{"compound": "HfMoN2", "space_group": "P-6m2", "method": "DFT (PBEsol)", "density of states within about 0.2 eV of the Fermi energy [states/eV per atom]": 0.440, "average Fermi velocity [10⁵ m/s]": 4.650}
{"compound": "In4N3As", "space_group": "Amm2", "method": "DFT (PBEsol)", "density of states within about 0.2 eV of the Fermi energy [states/eV per atom]": 0.125}
{"compound": "Hf2Zr3Pb", "space_group": "P-6m2", "method": "rSCAN", "density of states within about 0.2 eV of the Fermi energy [states/eV per atom]": 0.680}
{"compound": "CaMnSi", "space_group": "P4/nmm", "system": "+1.5% [001] uniaxial strain", "expt.": "unstrained CaMnSi (P4/nmm): ordered moment 3.27 μB (powder, for Mn, neutron diffraction)", "method": "r2SCAN meta-GGA", "density of states within about 0.2 eV of the Fermi energy [states/eV per atom]": 0.625, "electron spin polarization in an energy window around EF [%]": -43.30, "largest single-site spin moment (m_max) [μ_B]": 2.609}
{"compound": "D023-ZrGa3", "space_group": "I4/mmm", "method": "DFT (PBE)", "density of states within about 0.2 eV of the Fermi energy [states/eV per atom]": 0.235}
{"compound": "SnGeSi", "space_group": "P3m1", "system": "+1.2% [0001] uniaxial strain", "method": "optB88-vdW", "density of states within about 0.2 eV of the Fermi energy [states/eV per atom]": 0.056, "strain energy [meV per atom]": 1.295, "σ (uniaxial, tension positive) [GPa]": 1.279}
{"compound": "B2 RuNb", "space_group": "Pm-3m", "method": "DFT (PBEsol)", "density of states within about 0.2 eV of the Fermi energy [states/eV per atom]": 1.532, "average Fermi velocity [10⁵ m/s]": 3.448}
{"compound": "SrScGa8", "space_group": "C2/m", "method": "DFT (PBEsol)", "remark": "doubtful", "density of states within about 0.2 eV of the Fermi energy [states/eV per atom]": 0.398}
{"compound": "TaW", "space_group": "Cmmm", "system": "+2.4% (001) biaxial strain, out-of-plane dimension fixed", "method": "LAK", "density of states within about 0.2 eV of the Fermi energy [states/eV per atom]": 0.755, "average Fermi velocity [10⁵ m/s]": 5.913, "strain energy [meV per atom]": 30.55, "average in-plane stress (tensile positive) [GPa]": 11.10}
{"compound": "RuNi3Si4", "space_group": "R3", "method": "DFT (PBEsol)", "density of states within about 0.2 eV of the Fermi energy [states/eV per atom]": 0.329}
{"compound": "NbTaGa6", "space_group": "C2/m", "method": "DFT (PBE)", "density of states within about 0.2 eV of the Fermi energy [states/eV per atom]": 0.182}
{"compound": "Eu3GaO", "space_group": "Pm-3m", "method": "r²SCAN+rVV10", "remark": "doubtful", "density of states within about 0.2 eV of the Fermi energy [states/eV per atom]": 1.635, "electron spin polarization in an energy window around EF [%]": 46.85}
{"compound": "InGaBi2", "space_group": "P4/mmm", "method": "DFT-LDA", "density of states within about 0.2 eV of the Fermi energy [states/eV per atom]": 0.515, "average Fermi velocity [10⁵ m/s]": 9.857}
{"compound": "Li2TaO2", "space_group": "P-3m1", "system": "+3% shear strain between [010] and [100]", "method": "DFT (PBEsol)", "remark": "doubtful", "density of states within about 0.2 eV of the Fermi energy [states/eV per atom]": 0.157}
{"compound": "PdReSe4", "space_group": "P3m1", "system": "at a pressure of 0.5 GPa", "method": "rev-vdW-DF2", "density of states within about 0.2 eV of the Fermi energy [states/eV per atom]": 0.670, "electron spin polarization in an energy window around EF [%]": 61.62, "largest single-site spin moment (m_max) [μ_B]": 0.810}
{"compound": "IrCuAl6", "space_group": "P-6m2", "system": "at a pressure of 2.5 GPa", "method": "LAK", "density of states within about 0.2 eV of the Fermi energy [states/eV per atom]": 0.298}